Simulation summary

| Crystal | Space group | System | Functional | Remark | Result | measured |
|---|---|---|---|---|---|---|
| rhombohedral Al3NiS6 | R-3 | in the V3NiS6 lattice | PBEsol+DMFT | - | maximum dynamically screened moment of a d shell in the paramagnetic state 0.581 μB; largest instantaneous d-shell moment m_inst 1.198 μB; mass enhancement m*/m 1.653 | - |
| cubic Pb2FeNbO6 | Fm-3m | +1.6% [110] uniaxial strain | r2SCAN meta-GGA | not the ground state | largest local spin magnetic moment μ_spin 4.137 μB; strain energy 2.036 meV per atom; uniaxial normal stress (compression negative) 3.344 GPa | unstrained PbFe0.5Nb0.5O3 (alloy, rhombohedral perovskite, R3): ordered moment 0.8 μB (polycrystal, for Fe, 77 K, neutron diffraction) |
| tetragonal trimanganese dinitride | I4/mmm | +1% (001) biaxial strain | r2SCAN meta-GGA | not the ground state | density of electronic states g(E) within roughly 0.2 eV on either side of the Fermi level 0.525 states/eV per atom; spin polarisation of the electronic states near the Fermi level 6.42 %; largest local spin magnetic moment μ_spin 3.141 μB | unstrained Mn3N2 (I4/mmm): ordered moment 3.4 μB (for Mn, 11 K, neutron powder diffraction) |
| monoclinic ordered Ag2HfSe2.5S0.5 | Pm | - | HSE06 hybrid DFT | - | onset of the high-absorption region (α ≥ 10/μm) 2.370 eV; spectral reflectance at 589 nm 30.83 %; index of refraction at 589 nm 3.483; optical extinction coefficient at a wavelength of 589 nm 0.207; index of refraction at 193 nm 1.941; optical extinction coefficient at a wavelength of 193 nm 1.651 | - |
| tetragonal YTiPt2 | P4/mmm | in the YHfPt2 lattice | r2SCAN meta-GGA | - | mean nearest-neighbour distance 2.859 angstrom; mean bond length between the Ti site and its 8 nearest neighbours 2.749 angstrom | - |
| orthorhombic ZrSiC2 | Pmm2 | - | MS2 | doubtful | mean Fermi speed 5.655 10⁵ m/s | - |
| tetragonal CoNi3Cu3 | I4mm | - | MACE-MPA-0 (machine-learned potential) | - | C44 108.1 GPa; Poisson's ratio from the Hill-averaged bulk and shear moduli 0.314; speed of sound (longitudinal, polycrystalline) 5.458 km s⁻¹; shear sound speed (polycrystalline) 2.842 km s⁻¹; θD from the mean sound velocity 420.8 K | - |
| tetragonal Y12AlSn3 | P4/mmm | shear strain of +3.38% between the [110] and [001] directions | r2SCAN meta-GGA | - | density of electronic states g(E) within roughly 0.4 eV on either side of the Fermi level 1.264 states/eV per atom; strain energy 3.381 meV per atom; shear stress 1.132 GPa | - |
| In3Al2P5 | P4/mmm | - | DFT (PBEsol) | - | density of electronic states g(E) within roughly 0.2 eV on either side of the Fermi level 0.333 states/eV per atom | - |
| monoclinic MgLi2SiS4 | C2 | - | DFT (PBEsol) | - | theoretical band gap 3.32 eV | - |
| tetragonal Mg3Au4Al | I4/mmm | - | PET-MAD-S 1.6 (machine-learned potential) | - | formation energy per atom -0.54 eV per atom | - |
| monoclinic C34H16 | P2_1/c | -1.5% (001) biaxial strain | SCAN+rVV10 | - | hole effective mass (harmonic mean over directions) 2.771 m0 | - |
| C2H4N2NiSe4 | P21/c | on the lattice of C2H4N2NiS4 | rVV10 | doubtful | CBM effective mass 1.56 m0 | - |
| CsCl-type CoSi | Pm-3m | - | HSE12s | - | V/N 10.5 Å^3/atom | - |
| Cs3K2AgSb2 | R-3m | -1.2% biaxial strain in the (10-10) plane | AM05 | - | CBM effective mass 0.17 m0 | - |
| hexagonal La2YScO6 | P-6m2 | under uniaxial strain of -3% in the [0001] direction, other dimensions fixed | DFT (PBEsol) | - | strain energy 19.32 meV per atom; uniaxial normal stress (compression negative) -10.67 GPa | - |